Computed values

| compound | symmetry | case | method | remark | result | measured |
|---|---|---|---|---|---|---|
| γ-Y2Si2O7 | - | substitutional Cd on the Y site, 1 in 8 | r²SCAN | - | lattice parameter a 4.709 Å; b-axis length 10.84 Å; unit-cell parameter c 5.590 Å; avg. dopant–NN distance (6 neighbors) 2.298 Å; relative change in mean atomic volume -0.025 % | - |
| LuTaO4 | P21/c | - | HSE06 | - | lattice parameter a 7.502 Å; b-axis length 5.242 Å; unit-cell parameter c 7.480 Å | - |
| Rh3AlPt23 | Imm2, No. 44 | - | r²SCAN | - | lattice parameter a 8.314 Å; b-axis length 11.75 Å; unit-cell parameter c 8.313 Å | - |
| Pt5Au | P4/mmm, No. 123 | - | r²SCAN | - | lattice parameter a 2.806 Å; unit-cell parameter c 11.93 Å | - |
| orthorhombic Cd2SnO4 | - | substitutional Si on the O site (5-fold site), 1 in 16 | r²SCAN | - | lattice parameter a 5.621 Å; b-axis length 10.48 Å; unit-cell parameter c 3.228 Å; avg. dopant–NN distance (5 neighbors) 2.564 Å; relative change in mean atomic volume 6.937 % | - |
| Mg2Ir5B2As | P4/mbm, No. 127 | substitutional Ga on the B site, 1 in 12 | r²SCAN | - | lattice parameter a 9.376 Å; unit-cell parameter c 3.018 Å; avg. dopant–NN distance (6 neighbors) 2.420 Å; relative change in mean atomic volume 1.629 % | - |
| B20 CoSi | - | substitutional Fe on the Si site, 1 in 16 | r²SCAN | - | lattice parameter a 4.396 Å; avg. dopant–NN distance (13 neighbors) 2.537 Å; relative change in mean atomic volume 0.872 % | - |
| Pu3Ga | Pm-3m, No. 221 | - | PBEsol | not the ground state | lattice parameter a 4.441 Å; mass per unit volume 15.20 g/cm^3; mean nearest-neighbour distance 3.140 Å; shortest interatomic distance 3.140 Å | a = 4.507 Å, density 14.29 g/cm³ (β (high temperature), partially ordered AuCu3 type, X-ray) |
| TiSe | P-6m2, No. 187 | substitutional S on the Se site, 1 in 18 | r²SCAN | - | lattice parameter a 3.410 Å; unit-cell parameter c 3.371 Å; avg. dopant–NN distance (6 neighbors) 2.537 Å; relative change in mean atomic volume -0.734 % | - |
| 3R-CuAlO2 | - | - | HSE06 | - | lattice parameter a 2.855 Å; unit-cell parameter c 16.93 Å; mass per unit volume 5.108 g/cm^3; mean nearest-neighbour distance 1.873 Å; shortest interatomic distance 1.861 Å | a = 2.864, c = 16.95 Å (rhombohedral), density 5.104 g/cm³ (rhombohedral, X-ray) |
| SrPdIn4 | P21/m | - | r²SCAN | - | lattice parameter a 4.604 Å; b-axis length 7.515 Å; unit-cell parameter c 8.870 Å; mass per unit volume 7.320 g/cm^3; mean nearest-neighbour distance 2.887 Å; angle β between the conventional lattice vectors a and c 105.0 deg | - |
| Hf3Co2Si3 | Cmcm, No. 63 | - | r²SCAN | - | lattice parameter a 3.800 Å; b-axis length 9.899 Å; unit-cell parameter c 12.71 Å; mass per unit volume 10.24 g/cm^3; mean nearest-neighbour distance 2.433 Å; average bond length from Si to its 9 closest atoms 2.602 Å | - |
| ordered GaTe0.375Se0.625 | Pm, No. 6 | - | r2SCAN+D3(BJ) | - | lattice parameter a 6.711 Å; b-axis length 3.884 Å; unit-cell parameter c 16.43 Å | - |
| Sc10Ge4N3 | I4/mmm, No. 139 | substitutional F on the N site (site 1 of 2), 1 in 6 | r²SCAN | - | lattice parameter a 4.317 Å; unit-cell parameter c 31.57 Å; avg. dopant–NN distance (6 neighbors) 2.238 Å; relative change in mean atomic volume 0.512 % | - |
| AuSe6Br2 | P-1 | Te substituting for Br, 1 in 6 | r2SCAN+D3(BJ) | - | lattice parameter a 4.395 Å; b-axis length 7.698 Å; unit-cell parameter c 7.988 Å; average distance from the impurity site to its closest neighbour 2.654 Å; relative change in mean atomic volume 0.948 % | - |
| RhNi4Cu15 | P4/mmm, No. 123 | - | r²SCAN | - | lattice parameter a 3.564 Å; unit-cell parameter c 17.85 Å | - |
| skippenite (Bi2Se2Te) | R-3m, No. 166 | substitutional Si on the Se site, 1 in 14 | r2SCAN+D3(BJ) | - | lattice parameter a 4.233 Å; unit-cell parameter c 29.33 Å; avg. dopant–NN distance (3 neighbors) 2.835 Å; relative change in mean atomic volume -2.222 % | - |
| GaS | C2/m, No. 12 | - | r2SCAN+D3(BJ) | - | lattice parameter a 16.00 Å; b-axis length 3.579 Å; unit-cell parameter c 9.395 Å; mass per unit volume 3.886 g/cm^3; mean nearest-neighbour distance 2.330 Å; angle β between the conventional lattice vectors a and c 104.1 deg | GaS (hexagonal (lamellar), P63/mmc): density 3.86 g/cm³ |
| Ba2CdTeO6 | Fm-3m | - | HSE06 | - | lattice parameter a 8.362 Å; mass per unit volume 6.938 g/cm^3; mean nearest-neighbour distance 2.162 Å; shortest interatomic distance 1.920 Å | - |
| TaSn2S3Se3 | P3m1, No. 156 | substitutional As on the Se site (site 1 of 3), 1 in 12 | r2SCAN+D3(BJ) | - | lattice parameter a 3.630 Å; unit-cell parameter c 18.32 Å; avg. dopant–NN distance (3 neighbors) 2.669 Å; relative change in mean atomic volume -0.164 % | - |
| Au5Ag4 | I4/mmm, No. 139 | - | r²SCAN | - | lattice parameter a 8.755 Å; unit-cell parameter c 4.083 Å | - |
| LaLuS3 | Pnma | - | r²SCAN | - | lattice parameter a 7.344 Å; b-axis length 9.875 Å; unit-cell parameter c 6.713 Å; mass per unit volume 5.595 g/cm^3; mean nearest-neighbour distance 2.687 Å; average bond length from La to its 6 closest atoms 2.963 Å | - |
| Zn3V2O8 | Cmce, No. 64 | substitutional H on the O site (4-fold site), 1 in 16 | PBEsol | - | lattice parameter a 6.047 Å; b-axis length 11.68 Å; unit-cell parameter c 8.159 Å; avg. dopant–NN distance (4 neighbors) 2.097 Å; relative change in mean atomic volume 0.490 % | - |
| Sc3Zr | P-6m2, No. 187 | substitutional Hf on the Zr site, 1 in 9 | r²SCAN | - | lattice parameter a 3.303 Å; unit-cell parameter c 10.34 Å; avg. dopant–NN distance (12 neighbors) 3.224 Å; relative change in mean atomic volume -0.157 % | - |
| W2Cr | I4/mmm, No. 139 | - | r²SCAN | - | lattice parameter a 3.073 Å; unit-cell parameter c 9.193 Å; mass per unit volume 16.05 g/cm^3; mean nearest-neighbour distance 2.633 Å; shortest interatomic distance 2.633 Å | - |
| Ti3Ru8Al5 | I4mm, No. 107 | substitutional Ge on the Al site (site 1 of 5), 1 in 10 | r²SCAN | - | lattice parameter a 4.259 Å; unit-cell parameter c 24.15 Å; avg. dopant–NN distance (8 neighbors) 2.602 Å; relative change in mean atomic volume -0.036 % | - |
| Zr5Pb3Se | P63/mcm, No. 193 | substitutional Te on the Se site, 1 in 4 | r²SCAN | - | lattice parameter a 8.739 Å; unit-cell parameter c 6.156 Å; avg. dopant–NN distance (8 neighbors) 2.924 Å; relative change in mean atomic volume 1.173 % | - |
| SrIr2Zn | R-3m, No. 166 | substitutional Pt on the Ir site, 1 in 16 | PBEsol | - | lattice parameter a 4.399 Å; unit-cell parameter c 16.04 Å; avg. dopant–NN distance (7 neighbors) 2.633 Å; relative change in mean atomic volume 0.039 % | - |
| Sc2IrAg | Fm-3m, No. 225 | - | r²SCAN | - | lattice parameter a 6.599 Å; mass per unit volume 9.014 g/cm^3; mean nearest-neighbour distance 2.857 Å; shortest interatomic distance 2.857 Å | - |
| KBS2 | R-3c, No. 167 | - | HSE06 | - | lattice parameter a 15.70 Å; unit-cell parameter c 8.649 Å | a = 15.52, c = 8.424 Å (diffraction) |
| Ba3ScHf2O9 | P-3m1 | Zr substituting for Hf, 1 in 4 | r²SCAN | - | lattice parameter a 5.918 Å; unit-cell parameter c 7.255 Å; avg. dopant–NN distance (6 neighbors) 2.096 Å; relative change in mean atomic volume 0.345 % | - |
| Hf2PdSb3 | P-4m2 | Pt substituting for Pd, 1 in 4 | r²SCAN | - | lattice parameter a 3.940 Å; unit-cell parameter c 8.551 Å; avg. dopant–NN distance (8 neighbors) 2.871 Å; relative change in mean atomic volume -0.035 % | - |